* gallium vanadium selenide (GaVSe4) in P1: HSE06 calculated electronic band gap 0.00 eV
* intermetallic PtZn8 in I4/mmm, on the lattice of PtAu8: HSE06 calculated electronic band gap 0.00 eV
* TlICl6 in R-3m: r2SCANh calculated electronic band gap 2.69 eV
* lithium oxide (Li2O) in Pnma, at 8 GPa: optB88-vdW calculated electronic band gap 6.81 eV [experiment: Li2O (Fm-3m) at ambient pressure: optical gap 6.6 eV (optical absorption)]
* intermetallic CoPd5 in R32, -3% biaxial strain in the (0001) plane, other dimensions held: LDA calculated electronic band gap 0.00 eV
* Hf3Si3N8 in R3: AM05 calculated electronic band gap 2.73 eV
* lanthanum titanium oxide (La4Ti3O12) in R-3, +0.8% biaxial strain in the (0001) plane: GW (G0W0 from HSE06) calculated electronic band gap 4.93 eV [experiment: unstrained La4Ti3O12 (R-3): band gap 3.95 eV (powder, diffuse reflectance onset)]
* Cd3CaO4 in Cmmm: B1WC calculated electronic band gap 1.36 eV